Simulation summary

| Crystal | Symmetry | Case | Theory | Remark | Result | measured |
|---|---|---|---|---|---|---|
| In5Au3Co3Pd | No. 156 | - | PBEsol | - | magnetization M 0.22 μB per atom | - |
| Zn3Se2Te | No. 119 | +3% uniaxial strain along [100] | r²SCAN | - | electron effective mass m* 0.12 m_e | - |
| InTe2 | No. 164 | - | r²SCAN | - | Debye temperature (elastic) 152.3 K | - |
| hexagonal Sb2Te | P-3m1 | -3% uniaxial strain along [11-20] | r²SCAN+D3(BJ) | - | cell parameter a 4.304 Å; cell length c 18.04 Å; ρ 6.519 g/cm³; average nearest-neighbor distance 2.959 Å; shortest center-to-vertex distance in the Te coordination polyhedron 2.981 Å; maximum distance from Te to its first-shell neighbors 3.161 Å | unstrained Sb2Te (P-3m1): a = 4.272, c = 17.633 Å |
| NiSr3O4 | No. 221 | - | PBEsol | not the ground state | Poisson's ratio (Hill) 0.273; longitudinal wave speed cL in a polycrystal 5.746 km/s; speed of sound (shear waves, polycrystal) 3.210 km/s; Debye temperature (elastic) 430.1 K | - |
| HfSn3SSe7 | No. 8 | +0.5% uniaxial strain along [010] | rVV10 | - | elastic strain energy 0.184 meV per atom; uniaxial stress (+ tensile, − compressive) 0.442 GPa | - |
| Pb5SnZnSe7 | R3m | +2% uniaxial strain along [0001] | PET-OMAD-S (machine-learned potential) | - | average volume per atom 26.6 Å^3/atom | - |
| AlZnCu4 | No. 12 | - | PBEsol | - | lowest zone-center optical phonon frequency (negative if imaginary) 123.3 cm⁻¹ | - |
| NiPd4 | No. 166 | spins alternating (0001) planes | r²SCAN | - | electronic DOS in a window of about ±0.4 eV centered on the Fermi energy 1.117 states/eV per atom; max. atomic spin moment ms 1.096 μB; E − E(FM start) 23.42 meV per Ni atom | - |
| Ca8Te3SeF8 | No. 12 | - | SevenNet-0 (machine-learned potential) | - | average volume per atom 19.6 Å^3/atom | - |
| GaPtV | No. 63 | -1.5% uniaxial strain along [010] | HSE06 | - | magnetization M 0.00 μB per atom | - |
| SnSiO4 | P312 | P312 order with 88% unlike pairs | HSE06 | - | E − E(P63 ordering) -0.889 meV per atom | - |